Computed values

formula  symmetry  case  experiment  theory  remark  result
La2Sb  I4/mmm  -  -  r2SCAN+rVV10  -  bulk modulus K 53 GPa
Sc2Nb3Si3  Amm2, #38  -  -  DFT (r2SCAN)  -  calculated density 5.43 g/cc; E_compound − E_competing phases 25 meV per atom; atomization energy per atom 5.91 eV/atom; DOS(EF) 0.39 per eV per atom
TmMn6Ga2Sn4  P6/mmm, #191  -  -  DFT (r2SCAN)  -  G 55 GPa; modulus of elasticity in tension 131 GPa
(11-20) Au4Cd10As surface  R3m, #160  -  -  DFT (r2SCAN)  perhaps lowered by a distortion  surface energy γ 0.45 J/m^2
(001) BaSc2O2 surface  I4/mmm, #139  -  -  r2SCAN+rVV10  -  surface energy γ 0.76 J/m^2
TlGaTe2  I4/mcm, #140  -  volume 30.48 Å³/atom (diffraction)  DFT (r2SCAN)  -  mean atomic volume 31.8 Å3/atom
Y2Se2S  Immm  -  -  r2SCAN's bands fitted to HSE06's (with spin-orbit coupling)  -  HSE06 band gap of the underlying bands, including spin–orbit coupling 1.84 eV
MgHgZn2S4  I-42m, #121  -  -  r2SCANh  -  calculated direct band gap 2.69 eV; calculated Eg (with SOC) 2.67 eV; calculated density 4.62 g/cc; E_compound − E_competing phases 29 meV per atom
Zn2PI  I-42d, #122  -  -  phonons at Γ and the response to a field (r2SCAN)  -  AMSET input static dielectric constant ε0 12.4; effective polar phonon energy 16 meV
Pd3B  Pnma, #62  -  -  r2SCAN with the coupling to phonons  -  γ (r2SCAN, with SOC correction if any) 4.22 mJ/(mol K²)
Nb3VS6  P6322  -  -  DFT (r2SCAN)  the magnetic order is undecided  largest atomic magnetic moment 1.80 μB; magnetic polarization J 0.00 T; magnitude of the spin polarization at the Fermi level 0.00 %; lowest energy among non-FM spin configurations, referenced to FM -3 meV per magnetic atom
NdAgZn2  Pnma, #62  -  -  r2SCAN, for the best-conducting or the mean polarisation  above a zero of ε1 at 3.26 eV that is too damped to count  energy of the first plasmon for the polarisation of highest conductivity or averaged over polarisations 12.04 eV
GaAl4Sb5  Imm2  -  -  derived from AMSET without the carriers' screening of phonons (r2SCAN's bands fitted to HSE06's, with spin-orbit coupling), and from the phonons' Boltzmann equation (r2SCAN+rVV10)  -  ZT_max (p-type, T = 900 K, κph scaled from 300 K) 0.33
Cd3PI3  Pm, #6  -  -  DFT (r2SCAN)  -  calculated density 4.84 g/cc; E_compound − E_competing phases -6 meV per atom; atomization energy per atom 2.03 eV/atom
SiTeS  P2_1/c, #14  temperature: 600, bands: hse06, doping: 19  -  Boltzmann transport with scattering in proportion to the density of states (r2SCAN's bands fitted to HSE06's, with spin-orbit coupling)  -  Seebeck coefficient α at 600 K for 10¹⁹ cm⁻³ electron doping with relaxation time τ ∝ 1/DOS -421 uV/K; Seebeck coefficient at 600 K and a hole concentration of 10¹⁹ cm⁻³ (scattering rate proportional to the DOS) 534 uV/K
WMn3B4  Pm, #6  -  -  DFT (r2SCAN)  -  calculated density 8.98 g/cc; E_compound − E_competing phases 16 meV per atom; atomization energy per atom 5.74 eV/atom; DOS(EF) 0.23 per eV per atom
rhombohedral NdAl3(BO3)4  -  -  -  r2SCANh  4f levels left out  calculated direct band gap 6.97 eV; calculated Eg (with SOC) 6.87 eV
CuSbTe  Pmn2_1, #31  -  -  the bands' velocities (r2SCAN, with PBEsol's spin-orbit correction)  -  Drude plasma energy at the r2SCAN level, with any correction for the spin-orbit interaction 3.94 eV
Nd4Cu2O7  C2/m, #12  -  -  r2SCAN+U  -  bulk modulus K 126 GPa
Zr5O2N  C2/c, #15  -  -  DFT (r2SCAN)  -  bulk modulus K 183 GPa
(11-26) Zr3TaFe8 surface  R3m, #160  -  -  DFT (r2SCAN)  -  surface energy γ 2.48 J/m^2
Zn2TaN3  Cmc2_1, #36  -  -  DFT (r2SCAN)  -  enthalpy of formation -0.69 eV/atom
Sc2Ni3P4  P-4m2, #115  -  -  DFT (r2SCAN)  -  bulk modulus K 153 GPa
HfZrTi2Sb2  I4mm, #107  -  -  DFT (r2SCAN)  the magnetic order is undecided  largest atomic magnetic moment 0.49 μB; magnetic polarization J 0.00 T; magnitude of the spin polarization at the Fermi level 0.00 %; lowest energy among non-FM spin configurations, referenced to FM -4 meV per magnetic atom